## Fe12As5 in R32, (01-15) surface
r2SCAN+rVV10 results
surface energy σ: 1.44 J m-2

## ZnCN$_2$ in I$\bar{4}$2d
HSE06+D3 results
theoretical E$_g$: 4.92 eV
measured: band gap = 4.32 eV (indirect gap)

## Sr$_2$SbBr in R$\bar{3}$m
AMSET without the carriers' screening of phonons (r2SCAN's bands fitted to HSE06's, with spin-orbit coupling) results
AMSET-calculated hole mobility μ$_h$ at 900 K: 1 cm²/Vs
AMSET-calculated p-type power factor maximized over carrier concentration at 900 K: 2.4 μW/(cm K²)
S (AMSET, p = 10¹⁹ cm⁻³, T = 900 K): 444 μV K⁻¹
maximum p-type thermoelectric figure of merit at 900 K (assumed κ$_L$): 0.17
AMSET hole mobility along the second-best axis at 900 K: 2 cm²/Vs
polar optical phonon scattering rate of holes in the pure crystal at 900 K: 769.3 per ps

## sodium magnesium tin sulfide (Na$_2$MgSnS$_4$) in I$\bar{4}$
hybrid DFT (HSE06) results
theoretical smallest direct gap: 3.49 eV

## samarium platinum germanide (SmPtGe) in Pnma
phonons alone in r2SCAN, at 300 K results
r2SCAN electron mean free path at 300 K: 4.3 nm

## BN in Fmm2
DD-RSH-CAM results
theoretical E$_g$: 5.84 eV
measured: BN (phase not stated): band gap = 5.8 eV (298 K)

## barium indium oxide (Ba$_2$InO) in Cmcm
r2SCAN+rVV10 results
spectral width of the hyperbolic region: 0.25 eV
C* value in CIELAB colour space: 7
lightness in CIE L*a*b* colour space: 75.5
a* (+ red, − green): -2
CIE 1976 colour parameter b*: 7
lowest plasma energy E$_p$ over electric-field directions: 0.89 eV

## Hf3GaC2 in P63/mmc
the bands' velocities (r2SCAN, with PBEsol's spin-orbit correction) results
Drude plasma frequency calculated with r2SCAN: 3.81 eV

## NiAsO$_3$ in P$\bar{3}$1m, temperature: 300, grain: 50
Boltzmann equation in r2SCAN+U results
r2SCAN+U BTE mode-averaged phonon linewidth normalized by frequency at 300 K: 1.36 %
κ$_C$/(κ$_P$ + κ$_C$) at T = 300 K (r2SCAN+U phonon BTE): 1.26 %

## molybdenum arsenide (Mo$_5$As$_4$) in I4/m
DFT (r2SCAN) results
D$_{calc}$: 8.49 g/cm3
decomposition energy ΔE$_d$ (compound minus competing phases): -74 meV/atom
atomisation energy per atom: 4.72 eV/atom
total DOS at the Fermi energy: 0.41 per eV per atom

## NiAs-type BaO
r2SCAN0, of the electrons alone, at long wavelengths results
birefringence δ: 0.034
refractive index: 1.930
measured: BaO (Fm-3m): refractive index = 1.98 (at 589 nm, made by fusion)

## zinc hafnium oxide (Zn$_3$Hf$_2$O$_7$) in Cmc2$_1$
r2SCAN, harmonic results
min. optical phonon freq. at Γ (DFT-r2SCAN, neg. if imag.): 24 cm⁻¹
max. phonon frequency at q = 0 (r2SCAN, without NAC): 739 cm⁻¹
r2SCAN minimum phonon frequency ω$_{min}$ over cell-doubling modes (< 0 if imaginary): 41 cm⁻¹
most negative vibrational frequency with the r2SCAN meta-GGA (0 if all frequencies are real): 0 cm⁻¹
highest lattice vibrational frequency from the r2SCAN meta-GGA: 739 cm⁻¹
r²SCAN mean phonon frequency: 321 cm⁻¹

## zinc beryllium sulfide (Zn$_3$BeS$_4$) in I$\bar{4}$2m, temperature: 300, grain: 20, mass of: Be, mass: 65.4
Boltzmann equation in r2SCAN, with Be's mass set to 65.4 results
directionally averaged κ$_L$ at 300 K from the r2SCAN phonon BTE with one element's mass altered: 27.20 W m⁻¹ K⁻¹
largest eigenvalue of κ$_{lat}$ (r2SCAN, phonon BTE, T = 300 K, one element's mass altered): 27.75 W m⁻¹ K⁻¹
κ$_{lat}$ along the lowest-conductivity axis (T = 300 K, BTE, r²SCAN, mass of one atomic species changed): 26.92 W m⁻¹ K⁻¹
lattice thermal conductivity anisotropy κ$_{max}$/κ$_{min}$ at 300 K with one element's mass changed (BTE, r2SCAN): 1.03
isotopically pure average lattice thermal conductivity at 300 K (r2SCAN, BTE, one element's mass changed): 28.76 W m⁻¹ K⁻¹
average phonon linewidth-to-frequency ratio at 300 K from the r2SCAN Boltzmann transport equation with the mass of one element modified: 1.59 %

## Pr-Zn-Ga compound PrZnGa in P6$_3$/mmc
Meep, on r2SCAN results
wire grid polarizer contrast ratio at 193 nm: 13.1 dB
WGP transmittance at 193 nm: 29 %

## Dy$_2$TeS$_2$ in Immm
DFT (r2SCAN) results
lattice thermal conductivity along the most conductive direction at 300 K (BTE, r2SCAN): 5.71 W m⁻¹ K⁻¹

## hafnium zirconium nitride (HfZrN$_2$) in P4/mmm
DFT (r2SCAN) results
E$_{form}$: -1.93 eV/atom

## Mg-Zn-Al compound MgZn$_9$Al$_2$ in I4$_1$/amd
DFT (r2SCAN) results
atomic volume: 15.9 A^3/atom

## Pd-Sn-Bi compound Pd$_6$SnBi$_2$ in I4mm
r2SCAN+rVV10 results
E$_{form}$: -0.36 eV/atom

## yttrium selenide (Y$_2$Se$_5$) in Cmcm
hybrid DFT (HSE06) results
theoretical E$_g$: 0.00 eV

## CsGaS$_2$-mC16 in C2/c
r2SCAN+rVV10 results
aa component of the lattice thermal conductivity tensor at 300 K (BTE with r2SCAN force constants): 1.20 W m⁻¹ K⁻¹
lattice thermal conductivity along the b axis at 300 K (BTE, r2SCAN): 0.67 W m⁻¹ K⁻¹
lattice contribution to the c-axis thermal conductivity at 300 K from Boltzmann transport theory at the r2SCAN level: 3.82 W m⁻¹ K⁻¹
phonon mean free path at 50% cumulative lattice thermal conductivity at 300 K (BTE, r2SCAN): 10.0 nm
isotopically pure average lattice thermal conductivity at 300 K (r2SCAN, BTE): 1.77 W m⁻¹ K⁻¹
Γ$_{4ph}$/Γ$_{total}$ of heat-carrying phonons at 300 K (r2SCAN, BTE): 17.1 %

## FeHfCl6 in P-31c
HSE06+D3 results
maximum local magnetic moment: 3.60 Bohr magnetons
μ_0M_s: 0.00 T
ferromagnetic stabilization energy relative to the lowest competing magnetic order: -6 meV per magnetic atom

## V$_4$Si$_2$C in Pbam
DFT (r2SCAN) results
atomic volume: 12.2 A^3/atom

## hexagonal Ta$_2$N in P$\bar{3}$1m
Eliashberg theory (on r2SCAN's linear response, with PBEsol's spin-orbit correction) results
r2SCAN λ⟨ω²⟩ with spin-orbit correction where applied: 273 meV²
logarithmic average phonon frequency ω$_{log}$ in r2SCAN, including any spin-orbit correction: 16.6 meV

## Cd$_5$Se$_4$S in Imm2
r2SCAN+rVV10 results
E$_{form}$: -0.73 eV/atom